According to GGA-PBEsol, W2NbMo in P-1 has a density of states within about 0.4 eV of the Fermi level of 0.452 states/eV per atom, a shear modulus (Hill average) of 125.3 GPa, a Young's modulus (Hill average) of 326.6 GPa, a highest zone-centre vibration of the computed cell of 271.5 cm⁻¹, an energy of mixing from WMo and WNb in the P21/m structure of -43.82 meV/atom and a Poisson's ratio (Hill average) of 0.303. At the GGA-PBEsol level, orthorhombic Zr3Ta2Al in No. 65 shows a density of states within about 0.4 eV of the Fermi level of 1.165 states/eV per atom and a highest zone-centre vibration of the computed cell of 301.1 cm⁻¹. According to TASK, hexagonal Mg3Sr3As4P2 in No. 189 (remark: doubtful) has a density of states within about 0.4 eV of the Fermi level of 0.063 states/eV per atom. According to optB86b-vdW, tetragonal Lu2SiGeS2 in No. 115 has a density of states within about 0.4 eV of the Fermi level of 0.292 states/eV per atom. According to optB88-vdW, monoclinic Ti2Pt2S3Se5 in No. 6 (+1.5% uniaxial strain along [001]) has a density of states within about 0.4 eV of the Fermi level of 0.256 states/eV per atom, an energy relative to the unstrained cell of 0.190 meV/atom and a uniaxial stress, positive in tension of 0.366 GPa. At the DFT-LDA level, tetragonal Mn3Sn in No. 99 shows a density of states within about 0.4 eV of the Fermi level of 1.050 states/eV per atom and a largest spin moment on one atom of 1.940 μB. Experiment gives Mn3Sn (hexagonal, AB-stacked breathing kagome, P63/mmc) an ordered moment of 3 μB (for Mn, neutron diffraction). According to DFT-LDA, orthorhombic TiWMo2Si8 in No. 47 has a density of states within about 0.4 eV of the Fermi level of 0.253 states/eV per atom. At the GAM level, monoclinic ScZr2N3 in No. 12 shows a density of states within about 0.4 eV of the Fermi level of 0.286 states/eV per atom. At the revTPSS level, trigonal NiPTe in No. 156 shows a density of states within about 0.4 eV of the Fermi level of 0.444 states/eV per atom. According to GGA-PBEsol, orthorhombic Zr2TiNb6 in No. 69 (remark: doubtful: it relaxed to a cell whose proportions differ from the given one's by over 8%) has a density of states within about 0.4 eV of the Fermi level of 1.439 states/eV per atom, a highest zone-centre vibration of the computed cell of 188.6 cm⁻¹ and an energy of mixing from TiNb2 and ZrNb2 in the I4/mmm structure of 12.31 meV/atom. At the r²SCAN level, magnetite (Fe3O4) in No. 227 (-3% uniaxial strain along [001]) shows a density of states within about 0.4 eV of the Fermi level of 0.473 states/eV per atom, a spin polarisation near the Fermi level of -99.84 %, a largest spin moment on one atom of 3.950 μB, an energy relative to the unstrained cell of 3.978 meV/atom and a uniaxial stress, positive in tension of -3.735 GPa. As measured, unstrained Fe3O4 (Fd-3m) has an ordered moment of 3.82 μB (for Fe, A site, polarized neutron diffraction). At the DFT-LDA level, Ba2Ga3Si in P6/mmm shows a density of states within about 0.4 eV of the Fermi level of 0.485 states/eV per atom. At the optB86b-vdW level, RhNiMgIn in Pmmm shows a density of states within about 0.4 eV of the Fermi level of 0.371 states/eV per atom. According to BLYP, cubic Ti8CN in No. 225 has a density of states within about 0.4 eV of the Fermi level of 1.241 states/eV per atom. According to rSCAN, D022 NbAl3 in No. 139 has a density of states within about 0.4 eV of the Fermi level of 0.155 states/eV per atom. According to r²SCAN, orthorhombic La2FeMo3C4 in No. 21 has a density of states within about 0.4 eV of the Fermi level of 0.648 states/eV per atom and a highest zone-centre vibration of the computed cell of 524.8 cm⁻¹. At the GGA-PBEsol level, orthorhombic Ti2GeSi in No. 38 shows a density of states within about 0.4 eV of the Fermi level of 0.685 states/eV per atom, a shear modulus (Hill average) of 46.65 GPa, a Young's modulus (Hill average) of 123.5 GPa, a highest zone-centre vibration of the computed cell of 409.1 cm⁻¹, a Poisson's ratio (Hill average) of 0.324 and a longitudinal speed of sound in a polycrystal of 6.097 km/s. According to HSE06+D3(BJ), monoclinic ZrPtSe2Te2 in No. 8 has a density of states within about 0.4 eV of the Fermi level of 0.162 states/eV per atom. At the r2SCAN+rVV10 level, trigonal W2ZrMoS8 in No. 156 (on the lattice of W2TiMoS8) shows a density of states within about 0.4 eV of the Fermi level of 0.127 states/eV per atom. According to TASK, LaSc2Al3N6 in P3m1 (on the lattice of YSc2Al3N6) has a density of states within about 0.4 eV of the Fermi level of 0.096 states/eV per atom. At the r²SCAN level, Sc3Ir2Sn in P4/mmm shows a density of states within about 0.4 eV of the Fermi level of 0.384 states/eV per atom. According to r²SCAN, Ca3W2As6 in I4/mmm has a density of states within about 0.4 eV of the Fermi level of 0.538 states/eV per atom. According to HSEsol, tetragonal ZrTaAg in No. 129 has a density of states within about 0.4 eV of the Fermi level of 0.694 states/eV per atom. According to GGA-PBEsol, tetragonal Sr2Ir2GaSi in No. 99 has a density of states within about 0.4 eV of the Fermi level of 0.479 states/eV per atom. At the HSE level, orthorhombic CrAu2 in No. 69 shows a density of states within about 0.4 eV of the Fermi level of 0.247 states/eV per atom and a largest spin moment on one atom of 4.004 μB. According to GGA-PBEsol, Mg2AlB6 in R-3m has a density of states within about 0.4 eV of the Fermi level of 0.172 states/eV per atom, a shear modulus (Hill average) of 125.5 GPa, a Young's modulus (Hill average) of 301.5 GPa, a highest zone-centre vibration of the computed cell of 831.9 cm⁻¹, an energy of mixing from AlB2 and MgB2 in the P6/mmm structure of -23.85 meV/atom and a Poisson's ratio (Hill average) of 0.201. According to rev-vdW-DF2, orthorhombic Sr2Ru4Si2AsP in No. 38 has a density of states within about 0.4 eV of the Fermi level of 0.464 states/eV per atom and an energy of mixing from SrRu2SiP and SrRu2SiAs in the I4mm structure of -0.033 meV/atom. According to HSE06+D3(BJ), trigonal Zr2Pt2Se7Te in No. 156 has a density of states within about 0.4 eV of the Fermi level of 0.152 states/eV per atom, a shear modulus (Hill average) of 36.77 GPa, a Young's modulus (Hill average) of 90.76 GPa, an elastic constant C11 of 154.2 GPa, an elastic constant C12 of 43.10 GPa and an elastic constant C13 of 27.65 GPa. At the HSE level, LaNdRh4Pt6 in Immm shows a density of states within about 0.4 eV of the Fermi level of 0.521 states/eV per atom, a spin polarisation near the Fermi level of 0.45 % and a largest spin moment on one atom of 1.009 μB. According to GGA-PBEsol, Co8Si3Ge in Pm-3m has a density of states within about 0.4 eV of the Fermi level of 1.481 states/eV per atom, a highest zone-centre vibration of the computed cell of 432.9 cm⁻¹ and an energy of mixing from Co2Si and Co2Ge in the Fm-3m structure of 0.815 meV/atom. According to r²SCAN, tetragonal LaYSb in No. 129 has a density of states within about 0.4 eV of the Fermi level of 0.907 states/eV per atom and a highest zone-centre vibration of the computed cell of 182.2 cm⁻¹. At the rVV10 level, Ag2P2O7 in C2/m (+3.38% shear strain between [001] and [010]) shows a density of states within about 0.4 eV of the Fermi level of 0.316 states/eV per atom.